DFT results

BrNa in Pm-3m / PBE / volume: 26 Å³/atom [expt.: BrNa (Fm-3m): volume = 26.65 Å³/atom (305 K, diffraction)]
Ta2TiC3 in P-3m1, -1.5% biaxial strain in the (11-20) plane / PBE / volume: 11 Å³/atom
Sn in Imma, (001) in-plane biaxial strain of -1.5% / PBE / volume: 28 Å³/atom [expt.: unstrained Sn (I41/amd): volume = 27.06 Å³/atom (298 K, diffraction)]
AlN3Ti2 in P6_3mc / PBE / volume: 12 Å³/atom
O2Si in P6_222, uniaxial strain ε = +1.5% along [1-100] / BKS (force field) / volume: 14 Å³/atom [expt.: unstrained O2Si (P6222): volume = 13.23 Å³/atom (diffraction)]
CN8Si5 in I-4, uniaxial strain ε = -1% along [001] / PET-OMat-S (machine-learned potential) / volume: 9 Å³/atom
GaN7Sc6 in Immm, (001) in-plane biaxial strain of -1% / PBEsol / volume: 11 Å³/atom
CoO2SrTe in P4/mmm / PBE / volume: 18 Å³/atom
cubic SrTiO3 in Pm-3m, -2.4% uniaxial strain along [111] / PBEsol / volume: 12 Å³/atom [expt.: unstrained SrTiO3 (Pm-3m): volume = 11.91 Å³/atom (diffraction)]
O6Pb2TiZr in Pmm2, (010) in-plane biaxial strain of +1.5% / r2SCAN / volume: 14 Å³/atom
Te4WZr in P2_1/m / optB88-vdW / volume: 30 Å³/atom
MgO2Zn in P-4m2, (001) in-plane biaxial strain of +0.5% / rigid-ion Morse (force field) / volume: 12 Å³/atom